Calculated properties

When AlPtTiLi (F4̄3m) is calculated with MACE-MPA-0 (machine-learned potential), the bulk modulus K is 149 GPa. We ran HSE on AuBa₂As (Fm3̄m) (remark: without LO-TO splitting) and found that its ω_max(Γ) is 99 cm-1. We ran HSE on Cd₄MgSe₂Te₃ (R3m) and found that its volume is 32.4 A^3/atom. When La2PtAuZn4 (Amm2) is calculated with SevenNet-l3i5 (machine-learned potential) (remark: without LO-TO splitting), the ω_max(Γ) is 175 cm-1. When VMg₂I₆ (P3̄1m) is calculated with rVV10 (remark: doubtful), the average electron effective mass is 1.45 mₑ. We ran r²SCAN on ordered In₀.₅Ga₀.₅N (R3m) and found that its ΔHf is -0.28 eV atom⁻¹. When SrCuAgGeS3Se (P1) is calculated with DD-r2SCANH, the computed Eg (direct) is 1.518 eV. We ran PBE0+SOC on HgCd₂MgO₄ (R3m) and found that its computed Eg (direct) is 1.423 eV. When Ti₂Ge (P6₃/mmc) (on the lattice of Ti2Sn) is calculated with GGA-PBEsol (remark: without LO-TO splitting), the ω_max(Γ) is 250 cm-1. When ScZr4Cd (Cmmm) is calculated with HSE (remark: doubtful: it relaxed to a cell whose proportions differ from the given one's by over 8%), the ΔHf is -0.05 eV atom⁻¹. We ran GGA-PBEsol on Au₂LiNaF₈ (C2/m) (+3.6% biaxial strain in the (001) plane) (remark: without LO-TO splitting) and found that its ω_max(Γ) is 589 cm-1. We ran DFT-LDA on Cs₂SiH₆ (Fm3̄m) (remark: without LO-TO splitting) and found that its ω_max(Γ) is 1745 cm-1. When ordered SrS₀.₂₅Se₀.₇₅ (P4/mmm) is calculated with SCAN (remark: doubtful), the average electron effective mass is 0.40 mₑ. When AlTi (Pnma) is calculated with PET-OMAD-S (machine-learned potential), the ΔHf is -0.37 eV atom⁻¹. Measurements on AlTi (γ, P4/mmm) find a formation enthalpy of -75.32 kJ/mol (300 K). We ran HISS on ZnPt₂Y₃ (P4/mmm) (on the lattice of Y3Co2Zn) and found that its computed band gap is 0.00 eV. We ran PET-MAD-S 1.6+D3(BJ) (machine-learned potential) on Ba₂SF₂ (P3̄m1) and found that its bulk modulus K is 54 GPa. When SnTlAgCl₃F₃ (P1) is calculated with GGA-PBEsol, the volume is 24.2 A^3/atom. When face-centered cubic Ir (-0.8% uniaxial strain along [110]) is calculated with GFN1-xTB (tight binding), the energy relative to the unstrained structure is 0.783 meV atom⁻¹ and the uniaxial stress (tension positive) is -2.485 GPa. We ran MACE-MPA-0 (machine-learned potential) on Cs2TlCl3 (Immm) and found that its ΔHf is -1.75 eV atom⁻¹. When LiSb₃O₄Cl₂ (Amm2) is calculated with GGA-PBEsol, the hole eff. mass (directional harmonic avg.) is 0.834 mₑ, the modulus of rigidity (Hill average) is 27.06 GPa, the Young's modulus E in the Hill approximation is 69.84 GPa, the VRH Poisson's ratio is 0.291 and the longitudinal sound velocity vl (polycrystalline) is 4.194 km/s. We ran HSE on GeO₂ (Ama2) and found that its computed band gap is 5.75 eV. As measured, GeO2 (amorphous) has an optical gap of 5.6 eV (absorption edge, fused glass). We ran r²SCAN on PtSi (Cmcm) and found that its volume is 16.1 A^3/atom. Measurements on PtSi (Pnma) find a volume of 14.79 Å³/atom (diffraction). When Ni₂B (I4/mcm) (+1% biaxial strain in the (001) plane) is calculated with HSE, the computed band gap is 0.00 eV. In the lab, unstrained Ni2B (I4/mcm) shows a band gap of 0 eV (metallic, no gap). We ran SevenNet-0 (machine-learned potential) on AuLiO₂ (Cmcm) and found that its volume is 12.5 A^3/atom.